## rubidium niobium oxide (Rb3NbO8) in I-42m, on the lattice of K3NbO8
r2SCAN meta-GGA results
computed band gap: 3.5 eV

## MgGeO3 ilmenite
PBE+U results
computed band gap: 3.2 eV
measured: MgGeO3 (Pbca): optical gap 5.68 eV (polycrystal, 295 K, diffuse reflectance)

## calcite-type ScBO3 in R-3c
DFT (PBEsol) results
computed band gap: 4.2 eV

## Ni
PBE+rVV10L results
computed band gap: 0.0 eV
measured: band gap 0 eV (a metal, no gap)

## GeSi6C7 in R3m
GFN1-xTB (tight binding) results
computed band gap: 0.0 eV

## ordered Ga0.125Al0.875N in P3m1, at 1.5 GPa
PBE0@PBE results
computed band gap: 5.4 eV

## LiTaF3 in R-3
PBE+U results
computed band gap: 0.4 eV

## hafnium tin sulfide (HfSnS4) in P2/m, -1.5% biaxial strain in the (100) plane
DFT-LDA results
computed band gap: 0.0 eV